Formula	Symmetry	System	Theory	Remark	Result	measured
monoclinic Al1 Cd1 Cu1 S3	Cm, monoclinic	-2% (001) biaxial strain	HSE06	-	volume per atom 20.4 Å^3/atom	-
trigonal Cd2 Hg1 Mg3 Te6	P3m1, trigonal	-	PET-MAD-S 1.6 (machine-learned potential)	-	bulk modulus K 37 GPa	-
rhombohedral Cd1 S1	R3m, rhombohedral	-	PBEsol	doubtful	mean electronic dielectric constant ε$_∞$ 6.343; directionally averaged long-wavelength refractive index 2.518	Cd1 S1 (P63mc): electronic permittivity = 5.3; Cd1 S1 (greenockite, P63mc): refractive index = 2.506 (at 589 nm, anisotropic crystal)
TaMoCuPt	Pmmm	-	MACE-MPA-0 (machine-learned potential)	-	enthalpy of formation -0.21 eV per atom	-
trigonal Ba1 I1 Lu1 O6	P312, trigonal	-	r2SCAN	-	ε(0) 10.3	-
tetragonal Pt3 V2 Zn1	P4/mmm, tetragonal	+0.75% uniaxial strain parallel to [001]	HSE06	-	lowest zone-center optical phonon frequency (negative if imaginary) 66.47 cm⁻¹	-
Sr2SF2	I4/mmm	-	PBEsol	-	ε(0) 13.5	-
hexagonal Cu1 Ni1 Sb2 Sr2	P-6m2, hexagonal	-	PBEsol	-	near-Fermi-level density of states (DOS, window half-width ≈ 0.2 eV) 0.562 states/eV per atom; Hill shear modulus 30.75 GPa; Hill-averaged Young's modulus 78.50 GPa; C11 120.2 GPa; C12 61.59 GPa; C13 30.06 GPa	-
Pd3Ag	Pm-3m	-0.75% biaxial strain in the (001) plane	MACE-MPA-0 (machine-learned potential)	-	total energy per atom referenced to zero strain 0.658 meV/atom; mean in-plane stress (negative in compression) -0.899 GPa	-
Sc4Se3SCl4	Fmm2	-	PET-OMat-S+D3(BJ) (machine-learned potential)	-	bulk modulus K 31 GPa	-
monoclinic La2 O7 Si2	C2/m, monoclinic	-	HSE06	-	volume per atom 14.7 Å^3/atom	La2 O7 Si2 (P-1): volume = 13.17 Å³/atom (diffraction)
trigonal S4 Se2 V2 Zr1	P-3m1, trigonal	-2.25% biaxial strain in (0001), no Poisson relaxation	HISS	-	maximum local spin moment 1.721 μB	-
orthorhombic Al3 Ga1 Mo4 Zr4	Amm2, orthorhombic	-1.2% (001) biaxial strain	r2SCAN	without LO-TO splitting	maximum zone-center phonon frequency (no LO-TO splitting) 372 cm⁻¹	-
cubic Cr1 Fe4 Pt1	F-43m, cubic	-	PET-OMat-S (machine-learned potential)	-	bulk modulus K 146 GPa	-
Ba3PbSn2O9	P-3m1	-	SevenNet-0 (machine-learned potential)	-	enthalpy of formation -2.06 eV per atom	-
rhombohedral Pt1 Sr1 Zn2	R-3m, rhombohedral	constrained to the SrPtAl$_2$ lattice	HISS	-	near-Fermi-level density of states (DOS, window half-width ≈ 0.2 eV) 0.383 states/eV per atom; average band velocity magnitude at E$_F$ 7.343 10⁵ m/s	-
tetragonal Al2 Nb1 Rh3	P4/mmm, tetragonal	constrained to the NbRh$_3$Ga$_2$ lattice	SevenNet-0 (machine-learned potential)	-	lowest zone-center optical phonon frequency (negative if imaginary) 66.21 cm⁻¹	-
monoclinic As1 Lu1 O6 Sr2	C2/m, monoclinic	-	AM05	-	volume per atom 12.7 Å^3/atom	-
cubic Lu3 Mg1 O1	Pm-3m, cubic	-	PBEsol	without LO-TO splitting	maximum zone-center phonon frequency (no LO-TO splitting) 377 cm⁻¹	-
monoclinic Ca2 F8 Si1	C2/m, monoclinic	-	r2SCAN	without LO-TO splitting	maximum zone-center phonon frequency (no LO-TO splitting) 829 cm⁻¹	-
Na2PbCdCl6	R3	-	r2SCAN	-	hole conductivity effective mass (directional harmonic mean) 1.841 m_e	-
tetragonal Co3 Ta1 Zn2	P4/mmm, tetragonal	-	r2SCAN	doubtful	lowest zone-center optical phonon frequency (negative if imaginary) -219.4 cm⁻¹	-
hexagonal Hg1 La1 Mg2 P3	P6$_3$/mmc, hexagonal	-	optPBE-vdW	-	volume per atom 24.6 Å^3/atom	-
V4Se3S5	Cm	-	HSE06+D3(BJ)	-	calculated band gap 0.00 eV	-